| Formula | Symmetry | System | lab value | Method | Remark | Result |
|---|---|---|---|---|---|---|
| Sr₂Hg₄TlIn | R-3m, no. 166 | - | - | DFT (PBEsol) | - | formation energy per atom -0.45 eV atom⁻¹ |
| Pt₁₀AuAlP₂ | Pmmm, no. 47 | - | - | DFT (PBE) | - | average volume per atom 15.6 Å³ per atom |
| Cd3SeTe2 | Imm2 | +1.5% biaxial strain in the (010) plane | - | bond-order (force field) | - | total energy per atom referenced to zero strain 3.252 meV per atom; half-trace of the in-plane stress tensor (compression negative) 1.086 GPa |
| zinc-blende ZnS | - | +3% biaxial (001) strain at constant perpendicular cell length | unstrained ZnS (β, F-43m): band gap 3.54 eV (300 K) | HSE06@PBE | - | computed direct gap Eg,dir 2.814 eV |
| Bi₂O₂Se | I4/mmm, no. 139 | - | - | MS2 | without LO-TO splitting | highest Γ-point phonon frequency 437 1/cm |
| rhombohedral In₂O₃ | - | biaxial ε∥ = -1%, (10-10) plane | unstrained In2O3 (cubic bixbyite, Ia-3): band gap 2.7 eV (single crystal, photoemission) | DFT (PBE) | - | computed direct gap Eg,dir 1.061 eV |
| ScAlN2 | P3m1 | -3% biaxial strain in the (0001) plane | - | DFT (PBE) | - | lowest zone-center optical phonon frequency (negative if imaginary) 178.9 1/cm; direction-averaged optical dielectric constant 5.841 |
| Fe₉CoPd₂ | P4/mmm, no. 123 | biaxial ε∥ = +1.5%, (001) plane | - | EAM (force field) | - | average volume per atom 12.2 Å³ per atom |
| ordered Ga₀.₅Al₀.₅P | R3m, no. 160 | at 3 GPa | - | PBEsol+SOC | doubtful: the k-points may have missed a band edge, or a crossing of bands | effective mass of electrons 0.37 m_0 |
| Be | P63/mmc | at 8 GPa | - | r2SCAN+rVV10 | - | density of states within about 0.2 eV of the Fermi energy 0.053 states/eV per atom; Drude plasma energy ħω_p averaged over directions 6.042 eV; unscreened plasma energy in the basal plane 6.497 eV; Drude ħω_p (c-axis component) 5.010 eV; directionally averaged resistivity–mean free path product 18.47 10⁻¹⁶ Ω m²; resistivity–mean free path product in the basal plane 16.32 10⁻¹⁶ Ω m² |
| alpha-PbO2-type SnO₂ | - | uniaxial [100] strain of -2.25% | unstrained SnO2 (P42/mnm): refractive index 1.997 (at 589 nm); unstrained SnO2 (rutile, P42/mnm): electronic permittivity 3.9 | r2SCAN meta-GGA | - | lowest zone-center optical phonon frequency (negative if imaginary) 146.1 1/cm; direction-averaged optical dielectric constant 4.194; zero-frequency electronic refractive index (directional average) 2.048 |
| ordered Ge₀.₇₅Si₀.₂₅O₂ | C2/m, no. 12 | uniaxial [001] strain of -0.8% | - | r2SCAN meta-GGA | - | effective mass of electrons 0.31 m_0 |
| t-ZrO₂ | - | at 7.5 GPa | ZrO2 (tetragonal, P42/nmc) at ambient pressure: highest zone-centre phonon 648 cm⁻¹ (powder, Raman spectroscopy) | rigid-ion Morse (force field) | doubtful: this method may have relaxed the cell to another structure than the given one; without LO-TO splitting | highest Γ-point phonon frequency 740 1/cm |
| WNb₂C₃ | P-3m1, no. 164 | biaxial ε∥ = +1%, (0001) plane | - | DFT (PBE) | - | lattice strain perpendicular to the (0001) planes -0.762 % |
| LiFeNbO4 | Imma | spins alternating (110) planes | - | DFT (PBE) | - | density of states within about 0.4 eV of the Fermi energy 0.396 states/eV per atom; max. atomic spin moment ms 3.565 μB; energy difference E − E(FM start) 52.65 meV per Fe atom |
| ScTiCo4 | F-43m | - | - | SevenNet-0 (machine-learned potential) | without LO-TO splitting | highest Γ-point phonon frequency 380 1/cm |
| Cr₄MnFeB₄ | P4/m, no. 83 | uniaxial [001] strain of +1.5% | - | CHGNet 0.3.0 (machine-learned potential) | - | average volume per atom 8.8 Å³ per atom |
| MoFe₂B₄ | Immm, no. 71 | uniaxial [001] strain of -0.75% | - | DFT (PBEsol) | - | net magnetization 0.19 μ_B/atom |
| ordered PbZr₀.₅Ti₀.₅O₃ | I4mm, no. 107 | biaxial ε∥ = -0.8%, (001) plane | - | PET-MAD-S 1.6 (machine-learned potential) | - | total energy per atom referenced to zero strain 1.149 meV per atom; half-trace of the in-plane stress tensor (compression negative) -1.633 GPa |
| Ga₃PAsSb | P3m1, no. 156 | - | - | DFT (PBE) | - | formation energy per atom -0.26 eV atom⁻¹ |
| BiSbSe₂Te | - | 2D form, in-plane εxx = εyy = +1.5% | - | DFT (PBEsol) | - | lowest zone-center optical phonon frequency (negative if imaginary) 46.86 1/cm |
| Au3Se2 | P-421m | - | - | DFT (PBEsol) | - | density of states within about 0.2 eV of the Fermi energy 0.713 states/eV per atom |
| O3-NaScO₂ | - | - | volume 11.77 Å³/atom (diffraction) | DFT (PBE) | - | average volume per atom 12.0 Å³ per atom |
| ordered In₀.₅Ga₀.₅P₀.₅As₀.₅ | Pmm2, no. 25 | biaxial ε∥ = -0.5%, (100) plane | - | HSE06@PBE | - | computed band-gap energy 0.82 eV |
| Pb₂MgSeTe₂ | P3m1, no. 156 | at 3 GPa | - | DFT-LDA | doubtful: the gap is so narrow that the bands may be crossed or inverted | computed band-gap energy 0.03 eV |
| cubic Laves phase SrIr₂ | - | - | - | PET-OMAD-S (machine-learned potential) | without LO-TO splitting | highest Γ-point phonon frequency 192 1/cm |
| TiZr₂O₆ | P-3m1, no. 164 | - | - | HSE06 hybrid DFT | - | computed band-gap energy 3.48 eV |
| CdHg₅S₆ | P1, no. 1 | - | - | SevenNet-0 (machine-learned potential) | - | lowest zone-center optical phonon frequency (negative if imaginary) 21.66 1/cm |
| CoI₂ | C2/m, no. 12 | - | - | r2SCAN meta-GGA | - | net magnetization 0.00 μ_B/atom |
| Bi2RuAlO6 | R-3 | - | - | r2SCAN meta-GGA | doubtful: it includes the strain energy of another functional's geometry | formation energy per atom -1.69 eV atom⁻¹ |
| demicheleite-(Br) (BiSBr) | - | under uniaxial strain of +2.25% in the [010] direction, other dimensions fixed | BiSBr (Pnma): smallest direct gap 2.25 eV (nanostructure, optical absorption) | PBE0@PBE | - | computed direct gap Eg,dir 3.357 eV |
| LaLuO3 | P3m1 | +3% biaxial strain in the (0001) plane | LaLuO3 (Pnma): optical gap 5.6 eV (at an unstated temperature, on a single crystal) | optB88-vdW | - | computed band-gap energy 3.69 eV |